Calculated properties

rock-salt NbC [Fm-3m] was studied in r2SCAN+rVV10, at 300 K with vibrations, where its vibrationally corrected r²SCAN volume at 300 K equals 11.30 Å3/atom. Experimentally, it has a volume of 11.16 Å³/atom (diffraction). Within PBEsol, GaAl [P4/nmm] is found to have a magnetic moment per atom of 0.00 μ_B/atom. Within r2SCAN+D4, LiAlTe2 [P3m1] is found to have an enthalpy of formation of -0.72 eV/atom. Within r2SCAN+rVV10, Zn3BeTe4 [R3m] is found to have an enthalpy of formation of -0.49 eV/atom. Within r2SCAN, L10 CoPt [P4/mmm] is found to have a ρ_calc of 15.79 g/cm3, a decomposition energy (negative if stable) of 3 meV per atom, a cohesive energy Ec of 5.34 eV/atom and a DOS(EF) of 0.70 per eV per atom. When CoPt (phase not stated) is measured, the density is 15.7 g/cm³ (X-ray density). Within DD-r2SCANH with spin-orbit coupling, O19 Sr7 W4 [C2] is found to have a calculated band gap of 5.16 eV. KAuO2 [Cmcm] was studied in r2SCAN, where its ρ_calc equals 5.84 g/cm3, its decomposition energy (negative if stable) equals 6 meV per atom and its cohesive energy Ec equals 3.39 eV/atom. When KAuO2 (Pmmm) is measured, the density is 7.06 g/cm³ (X-ray powder diffraction). Within r2SCAN+rVV10, averaged at 300 K, Ba1 Ca2 Sr1 Te4 [P6_3/mmc] is found to have an average effective mass of holes of 0.45 mₑ. Ni1 Sb1 Te1 [P3m1] was studied in r2SCAN+rVV10, for the best-conducting or the mean polarisation, where its lowest plasmon energy for the most conductive or the average polarisation equals 17.72 eV. Within r2SCAN, B1 Be2 Li1 S4 [Pmn2_1] is found to have a ρ_calc of 2.32 g/cm3, a decomposition energy (negative if stable) of 23 meV per atom and a cohesive energy Ec of 4.45 eV/atom. Within PBEsol, Ba3PdGa5 [P-62m] is found to have an atomic volume of 27.3 Å3/atom. NaAsF6 [R-3] was studied in PBE0, where its calculated smallest valence-to-conduction band separation at the same k-point equals 9.09 eV and its ρ_calc equals 2.83 g/cm3.